According to r²SCAN, Cu2InGa3Te8 in F222, no. 22 has a volume per atom of 30 Å³/atom. According to PET-OMAD-S (machine-learned potential), In5AlP4Sb2 in Pm, no. 6 has a formation enthalpy of -0.2 eV per atom. At the GGA-PBEsol level, RuAgBi2O6 in R3, no. 146 (remark: doubtful: the moment doesn't fit the electron count, so bands are partly filled on this k-mesh) shows an electronic DOS in a window of about ±0.4 eV centered on the Fermi energy of 0.495 states/eV per atom, a spin polarization ratio near the Fermi energy of -3.43 % and a largest single-site spin moment (m_max) of 0.317 μB. According to r²SCAN, the (010) Ag2HgGeSSe3 surface in Cm, no. 8 (16.6 Å film) has an electron affinity χ of 5.1 eV. At the PET-OMat-S (machine-learned potential) level, V5CuSi2 in P-4m2, no. 115 shows a volume per atom of 13 Å³/atom. At the SG4 level, the (001) CuIn4 surface in P4/nbm, no. 125 (17.3 Å film) (remark: doubtful: it includes the strain energy of another functional's geometry) shows an E_surf of 0.5 J m⁻². At the r²SCAN level, modified-fluorite RuO2 shows a lattice parameter a of 4.844 Å, a crystallographic density D_x of 7.777 g/cm³, a mean nearest-neighbour (NN) spacing of 1.983 Å and a mean bond length at the Ru site for 6-fold coordination of 1.983 Å. As measured, it has a = 4.859 Å (time-of-flight neutron powder diffraction). As measured, RuO2 (tetragonal, P42/mnm) has a density of 6.97 g/cm³ (relative density). At the WC level, NiSn2 in Fm-3m, no. 225 (remark: doubtful) shows an electronic DOS in a window of about ±0.4 eV centered on the Fermi energy of 0.379 states/eV per atom. According to GGA-PBEsol, Ir4Rh4Zn4AlIn3 in P-43m has a Hill shear modulus of 85.77 GPa, a VRH Young's modulus of 226.2 GPa, a C11 of 288.4 GPa, a C12 of 167.3 GPa, a C44 of 108.3 GPa and a max. Γ phonon freq. (computed cell) of 270.3 cm^-1. At the r2SCAN+rVV10 level, BaCaTi2O6 in Pmm2, no. 25 shows a m_h* (harmonic average over directions) of 1.245 m_e. According to HSE, the (100) CdZn4SeTe4 surface in Imm2, no. 44 (8.6 Å film) has a calculated E_g^dir of 2.556 eV. At the HSE06+D3 level, a sheet of InGaS2 in Cm (3 layers) shows a calculated E_g^dir of 2.951 eV. At the LDA level, BaCu2In in P6_3/mmc, no. 194 shows a bulk elastic modulus of 54 GPa. At the PET-OMat-S (machine-learned potential) level, Y3Sc5C2N2S4 in Cm, no. 8 shows a formation enthalpy of -1.6 eV per atom. At the r2SCAN+SOC level, gamma′-TaCo3 shows an electronic DOS in a window of about ±0.4 eV centered on the Fermi energy of 0.812 states/eV per atom. At the HSE level, the (001) CsInBr2 surface in C2/c, no. 15 (16.7 Å film) shows an electron affinity χ of 1.8 eV. According to PBEsol+D3(BJ), the (11-20) Al2BP2As surface in P3m1, no. 156 (5.5 Å film) has a vacuum work function of 4.9 eV. At the r²SCAN level, BeCdHg2Te4 in I-4, no. 82 shows a crystallographic density D_x of 6.770 g/cm³, a mean nearest-neighbour (NN) spacing of 2.609 Å, a lattice parameter a of 6.336 Å, a lattice parameter c of 12.62 Å, a mean bond length at the Cd site for 4-fold coordination of 2.825 Å and a mean bond length at the Hg site for 4-fold coordination of 2.850 Å. According to GGA-PBEsol, LaAuGaAl2 in Imm2, no. 44 has an electronic DOS in a window of about ±0.2 eV centered on the Fermi energy of 0.261 states/eV per atom, a Hill shear modulus of 47.14 GPa, a VRH Young's modulus of 120.8 GPa, a ν_H of 0.281, a longitudinal wave velocity of the polycrystalline aggregate of 4.537 km s⁻¹ and a transverse acoustic velocity v_T in polycrystalline form of 2.503 km s⁻¹. According to MGGAC, V_O^0 (site 2 of 3) in johachidolite CaAlB3O7 (48-atom cell) has a calculated widest DOS gap near the Fermi level E_F of 4.127 eV and a calculated energy gap between occupied and unoccupied states of 4.127 eV. According to PET-MAD-S 1.6 (machine-learned potential), W_Ti (site 1 of 2) in Ti4MoC5 in R-3m, no. 166 (1 in 16) has a substitutional energy of 1.5 eV. According to r2SCAN+D3(BJ), the (100) surface of K2CdCl4 in C2/m (22.9 Å film) has a calculated E_g^dir of 4.631 eV. According to HSE, CuAg3Ge4P4S4 in R3m, no. 160 (remark: doubtful: it includes the strain energy of another functional's geometry) has a formation enthalpy of -0.2 eV per atom. According to r2SCAN+rVV10, the (100) SnGe2 surface in C2/m, no. 12 (18.9 Å film, hydrogen-capped) has an electron affinity χ of 4.1 eV.